[an optimally tuned hybrid (PBE-based)] TaBa2As3 (space group Pnma): short-range HFX fraction αSR (tuned) = 22.0 %, position variance ⟨r²⟩ − ⟨r⟩² of the tuning Wannier function = 3.99 Å²
[DFT (r2SCAN)] Ca6In2O (space group Fm-3m): elongation of the equilibrium crystal shape = 1, Wulff shape flatness = 1, Wulff-shape surface energy Σγ_hkl A_hkl/ΣA_hkl = 0.71 J/m^2, formation energy of a 5 nm nanoparticle = -0.859 eV/atom, sphericity (Wulff construction) = 0.98
[DFT (r2SCAN)] Al2TlKAs4S10 (space group P1): ΔE vs. competing phases = 11 meV/atom, E_coh per atom = 3.50 eV/atom
[r2SCAN+U+rVV10] Cu(HCO3)(NO3) (space group Pmn21): density = 2.74 g/cm3
[r2SCAN+rVV10] ScTbBr3 (space group Pbam): bulk modulus K = 19 GPa
[r2SCAN+rVV10] ZnPbAg2S4 (space group I-4), (100)-oriented surface: E_vac − E_VBM = 5.6 eV
[DFT (r2SCAN)] GaNi2Si (space group Fm-3m): formation energy from the elements = -0.3 eV/atom
[DFT-PBEsol] CsBa6Zr7O21 (space group R-3), neutral O vacancy: net magnetic moment of the vacancy supercell relative to the pristine supercell = 0.00 μ_B
[an independent-particle absorption spectrum with spin-orbit coupling (r2SCAN, with HSE06's shift)] Sc3Bi2SbO12 (space group P2/c), gap: HSE06, wavelength: 589, thickness: 500: calculated absorption onset offset E_onset − Eg including SOC = 0.12 eV, refractive index at 589 nm including spin-orbit coupling = 2.21, Δn (589 nm, with SOC) = 0.085
[r2SCAN+rVV10] Ga2SrTe4 (space group I422): average volume per atom = 33 Å³/atom; vs experiment: Ga2SrTe4 (Cccm): volume = 32.54 Å³/atom (diffraction)
[r2SCAN+rVV10] Ac4O5S (space group P-3m1): hydrogenic donor ionization energy ED = 27.73 meV, aB* of a hydrogen-like donor = 14.2 Å, static permittivity εs in the screened Coulomb potential of a point charge = 18.1
[DFT (r2SCAN)] VBi9O16 (space group P4/n): shear modulus of elasticity = 30 GPa, Young's modulus E = 75 GPa
[HSE06 with spin-orbit coupling where it matters, averaged at 300 K, over all directions] Ag3SiH2I3 (space group P21/m), carriers: holes: ⟨mh*⟩ (HSE06) = 0.81 m_0
[hybrid DFT (HSE06)] Ba3Sb2O8 (space group R-3m): calculated smallest valence-to-conduction band separation at the same k-point = 4.67 eV, calculated band gap including spin-orbit coupling = 4.65 eV
[r2SCAN+U] NiCaO3 (space group R-3): average volume per atom = 11 Å³/atom
[hybrid DFT (HSE06)] SnZn2SiAs4 (space group I-42m): calculated smallest valence-to-conduction band separation at the same k-point = 0.83 eV, calculated band gap including spin-orbit coupling = 0.67 eV
[hybrid DFT (HSE06)] WYSbO6 (space group P2/c): calculated smallest valence-to-conduction band separation at the same k-point = 4.14 eV
[DFT-PBEsol] TaPtGa (space group F-43m), (331) surface (remark: may be polar): specific surface energy = 2.3 J/m^2
[an optimally tuned hybrid with spin-orbit coupling] Be4Zn3O7 (space group P21): calculated band gap Eg = 6.5 eV
[r2SCAN+U] MoY3O7 (space group C2221), neutral missing Mo atom (v_Mo): net magnetic moment of the vacancy supercell relative to the pristine supercell = -6 μ_B
[DFT (r2SCAN)] boron trioxide (B2O3) (space group R-3c): formation energy from the elements = -2.5 eV/atom; vs experiment: B2O3 (amorphous, vitreous): formation enthalpy = -1252.2 kJ/mol (298 K)
[DFT (r2SCAN)] NiAg2Ba2O2Se2 (space group I4/mmm): total magnetic moment per atom = 0.0 μ_B/atom
[G0W0 with spin-orbit coupling] HgBaTe2 (space group I4/mcm): calculated band gap Eg = 1.0 eV
[DFT (r2SCAN)] magnesium fluorosilicate (MgSiF6) (space group Fm-3m), (100)-oriented surface: E_vac − E_VBM = 10.0 eV
[DFT (r2SCAN)] ThLa2O3Te2 (space group P4/nmm): shear modulus of elasticity = 27 GPa, Young's modulus E = 69 GPa
[DFT (r2SCAN)] AlPt2Ru2Ti2 (space group I4/mmm): bulk modulus K = 216 GPa
[DFT (r2SCAN)] Ta3Co2Ir9Zn4 (space group Cmmm): shear modulus of elasticity = 121 GPa, Young's modulus E = 308 GPa
[r2SCAN+rVV10] BiSn2Sr (space group Cmcm), (041)-oriented surface: specific surface energy = 0.5 J/m^2
[DFT (r2SCAN)] InReFe2 (space group Cmcm) (remark: the magnetic order is undecided): total magnetic moment per atom = 1.4 μ_B/atom
[GW (G0W0@r2SCAN)] HfZrSe3S (space group P3m1), start: r²SCAN: calculated band gap Eg = 1.4 eV
[DD-r2SCANH with spin-orbit coupling] alpha-TeO2 (space group P41212): DD-r2SCANH minimum direct gap minus fundamental gap = 0.06 eV
[DFT (r2SCAN)] MoBe2 (space group P63/mmc): degree of current spin polarization (negative when minority-spin dominated) = 0.00 %, smallest principal plasma frequency = 2.61 eV, free-carrier plasma frequency along the direction where it is highest = 3.23 eV, ρλ = 25.8 10⁻¹⁶ Ω m², best-axis ρλ product = 20.5 10⁻¹⁶ Ω m², resistivity × electron MFP, worst axis = 29.6 10⁻¹⁶ Ω m²